[GFN1-xTB (tight binding)] AlB5N6 (Cm, #8), -1.2% biaxial strain in the (100) plane: V/N = 7 A^3/atom
[PBE+U] Sr3CoMnO6 (R-3c, #167): maximum spin magnetic moment on a single atom = 4.170 μB
[DFT-PBEsol] TiVO4 (Cmmm, #65), -1% uniaxial strain along [001]: maximum first-shell bond length around vanadium = 1.938 angstrom, average Poisson strain = 0.320 %
[MACE-MPA-0+D3(BJ) (machine-learned potential)] lanthanum aluminate (Imma, #74), +1.2% biaxial strain in the (001) plane: energy difference ΔE with respect to the unstrained lattice = 4.021 meV/atom, mean biaxial stress (tension positive) = 4.798 GPa
[DFT-PBEsol] In7N5As2 (R3m, #160): calculated bandgap = 0.0 eV
[DFT-r2SCAN] SnSi2CGe2 (P3m1, #156), +2% biaxial strain in the (0001) plane: lattice strain perpendicular to the (0001) planes = -0.625 %
[DFT-PBEsol] trigonal tellurium: relative energy vs. the P3221 polymorph = 0.00 meV/atom
[DFT-PBE] Cs2TaNbO6 (Pmm2, #25), -3.6% biaxial strain in the (001) plane (remark: doubtful): conduction-band effective mass = 0.55 m₀
[HSE03] Sc2SSeTe, 2D form: calculated bandgap = 1.7 eV
[DFT-PBE] CaH2 (Fm-3m): polycrystalline shear modulus in the Voigt-Reuss-Hill approximation = 31.82 GPa, Hill Young's modulus E_H = 76.83 GPa, second-order elastic constant C11 = 93.65 GPa, second-order elastic constant C12 = 18.78 GPa, second-order elastic constant C44 = 28.54 GPa
[GFN1-xTB (tight binding)] ZB gallium arsenide, -3% biaxial strain in the (001) plane, other dimensions held: energy difference ΔE with respect to the unstrained lattice = 17.81 meV/atom, mean biaxial stress (tension positive) = -4.329 GPa
[DFT-PBEsol] FePtNi2 (Pmmm, #47): maximum first-shell bond length around nickel = 2.774 angstrom
[vdW-DF-cx] germanium-II (remark: without LO-TO splitting): maximum zone-center phonon frequency (no LO-TO splitting) = 143 cm^-1 [experimental value: Ge (diamond, Fd-3m): highest zone-centre phonon 300.7 cm⁻¹ (single crystal, 298 K, Raman scattering)]
[PET-MAD-S 1.6 (machine-learned potential)] Pb3PtS8 (R-3m): V/N = 25 A^3/atom
[rev-vdW-DF2] IrRhPt6 (P-6m2, #187), -1.2% biaxial strain in the (0001) plane: calculated bandgap = 0.0 eV
[rev-vdW-DF2] Mg2Br3Cl, 2D form: conduction-band effective mass = 0.36 m₀
[DFT-PBE] PdAuSn8 (C222, #21), -1.5% biaxial strain in the (100) plane: mean biaxial stress (tension positive) = -1.317 GPa
[DFT (LDA)] AlBiFe2O6 (R3, #146) (remark: doubtful: the gap is so narrow that the bands may be inverted): hole effective mass m_h* harmonically averaged over directions = 1.611 m₀
[DFT-PBEsol] WNi (P4/mmm, #123), -3.6% biaxial strain in the (001) plane, other dimensions held (remark: without LO-TO splitting): maximum zone-center phonon frequency (no LO-TO splitting) = 281 cm^-1
[DFT-r2SCAN] GeSb2Se4 (R3m, #160): calculated bandgap = 0.3 eV
[SCAN] PdIrGe (P63/mmc), at 16 GPa: density of electronic states g(E) within roughly 0.2 eV on either side of the Fermi level = 0.470 states/eV per atom
[PBE+D3(BJ)] cubic Li3Bi (Fm-3m), -1.2% biaxial strain in the (001) plane: V/N = 17 A^3/atom
[DFT (LDA)] Sc2InGaSe6 (P-3m1): enthalpy of formation = -0.9 eV per atom
[PET-OMAD-S (machine-learned potential)] NbSi (Cmmm, #65): polycrystalline shear modulus in the Voigt-Reuss-Hill approximation = 66.48 GPa, Hill Young's modulus E_H = 176.5 GPa, Poisson's ratio (Voigt–Reuss–Hill average) = 0.328, longitudinal wave speed c_L in a polycrystal = 6.315 km/s, isotropic aggregate V_S = 3.198 km/s, Debye characteristic temperature from elastic data = 428.5 K
[DFT-PBEsol] VNBr, sheet: total magnetic moment per atom = 0.3 Bohr magnetons per atom
[DFT-PBEsol] RuTaO4 (Cmmm, #65), at 15 GPa: density of electronic states g(E) within roughly 0.2 eV on either side of the Fermi level = 0.577 states/eV per atom
[DFT-r2SCAN] ThReB4 (Cmmm, #65), +1% biaxial strain in the (001) plane: V/N = 11 A^3/atom
[DFT-PBEsol] PbGe2C3 (P3m1, #156): Debye characteristic temperature from elastic data = 502.2 K
[DFT-PBEsol] hexagonal Laves phase TiFe2, +2% biaxial strain in the (11-20) plane, other dimensions held: mean nearest-neighbour (NN) spacing = 2.456 angstrom, shortest Ti–neighbor distance in the first coordination shell = 2.732 angstrom, maximum first-shell bond length around titanium = 2.893 angstrom
[DFT-PBEsol] Na3LiS4 (P-6m2), -2% uniaxial strain along [0001]: average Poisson strain = 0.323 %
[PET-OMat-S (machine-learned potential)] NiTi austenite: V/N = 14 A^3/atom [experimental value: NiTi (P21/m): volume 13.69 Å³/atom (diffraction)]
[PET-OMAD-S (machine-learned potential)] fcc platinum: V/N = 15 A^3/atom [experimental value: volume 15.08 Å³/atom (diffraction)]